Computed values

When ordered MgSn0.9375Si0.0625O3 (R3) is calculated with r2SCANh, the crystallographic density Dx is 5.58 g cm⁻³ and the E_compound − E_competing phases is 31 meV atom⁻¹. When the CsI7(221) surface (Cmcm) is calculated with r2SCAN+rVV10, the E_surf is 0.1 J m⁻². We ran band alignment in G0W0 (on r2SCAN's bands) on the La2Ti3O9(31-1) surface (C2/m) (remark: from the mean of two faces 1.8 eV apart; a learned potential puts a cut that couldn't be used 0.09 J/m² lower; the crystal distorts in a learned potential) and found that its ionization energy (G0W0) is 6.50 eV, its E_vac − E_CBM (G_0W_0) is 2.71 eV, its G₀W₀ VBO for holes coming from rutile TiO2 is -1.68 eV, its minimum band offset relative to rutile TiO2 (G0W0) is -1.68 eV and its G0W0 conduction band offset at the most stable surface relative to rutile TiO2 is 2.08 eV. We ran r2SCAN+rVV10 on Pd(AsF6)2 (P-1) and found that its crystallographic density Dx is 4.38 g cm⁻³, its E_compound − E_competing phases is -52 meV atom⁻¹ and its E_coh is 3.55 eV atom⁻¹. When a neutral O vacancy in Na2TiTeO6 (R3) (O-rich) is calculated with HSE06 hybrid DFT, the energy of formation is 2.6 eV. We ran r2SCAN meta-GGA on ZrV2 (P63/mmc) and found that its theoretical VBM–CBM gap is 0.0 eV. In the lab, ZrV2 (Fd-3m) shows a band gap of 0 eV (a metal, no gap). When Ce4Pd3Bi8 (P-4m2) is calculated with r2SCAN+rVV10, the net spin moment is 0.0 Bohr magnetons per atom. When SrCa24Mg7O32 (Fmmm) is calculated with r2SCAN0, the crystallographic density Dx is 3.51 g cm⁻³ and the E_compound − E_competing phases is 89 meV atom⁻¹. When GdSiB (P-6m2) is calculated with r2SCAN+rVV10, the net spin moment is 0.0 Bohr magnetons per atom. When Ni13Ga9 (C2/m) is calculated with r2SCAN meta-GGA, the average volume per atom is 12 Å³/atom. In experiments on it, the volume is 12.32 Å³/atom (diffraction). When the Y3HfN4(201) surface (Cmmm) is calculated with RPBE, the RPBE adsorption energy of O is -0.389 eV. When Heusler Ru2TiSn (Fm-3m) is calculated with r2SCAN meta-GGA, the net spin moment is 0.0 Bohr magnetons per atom. We ran r2SCAN meta-GGA on La3GaOS5 (Pnma) and found that its crystallographic density Dx is 5.00 g cm⁻³, its E_compound − E_competing phases is -10 meV atom⁻¹ and its E_coh is 5.58 eV atom⁻¹. When YZrPb (P4/nmm) is calculated with r2SCAN meta-GGA, the bulk modulus K is 75 GPa. When the YFe2Si2(001) surface (I4/mmm) (slab: large) is calculated with learned potential, on a structure that it relaxed and DFT didn't, the machine-learning force field (MLFF) adsorption energy ΔE_ads of F at a geometry relaxed only with the MLFF is -2.107 eV. When the (120) surface of BiHg8Cd7O16 (C2/m) is calculated with r2SCAN meta-GGA, the E_surf is 0.4 J m⁻². When TiSn2O6 (P4_2/mnm) is calculated with r2SCAN meta-GGA, the elongation of the Wulff shape is 1.4, the flatness of the crystal's equilibrium form is 1, the Wulff area fraction of the main facet family is 48 %, the mean specific surface energy of the Wulff polyhedron is 1.24 J m⁻², the E_f of a 5 nm nanoparticle is -2.203 eV atom⁻¹ and the sphericity of the equilibrium crystal shape is 0.90. We ran HSE06 hybrid DFT on aluminum niobate (Pm) and found that its theoretical VBM–CBM gap is 3.1 eV. We ran RPBE on the Zr3Ge(110) surface (P4_2/n) (remark: on (110), next to Zr) and found that its RPBE dissociative adsorption energy of H2 (adjacent fragments) is -1.14 eV. When the (211) surface of Pr3Sn (Pm-3m) is calculated with r2SCAN meta-GGA, the WF is 3.0 eV. We ran DFT (PBEsol) on HfTa63N64 (Fm-3m) and found that its enthalpy of formation is -1.1 eV atom⁻¹. When HfBr2F2 (P4/mmm) is calculated with HSE06+D3, the net spin moment is 0.0 Bohr magnetons per atom. When the Ta3O8(101) surface (Pmc2_1) is calculated with r2SCAN meta-GGA, the E_surf is 0.7 J m⁻². We ran HSE06 with spin-orbit coupling where it matters, averaged at 300 K, over all directions on Hg2BeTe3 (Cmc2_1) and found that its HSE06 mean hole effective mass mh* is 0.34 m_0.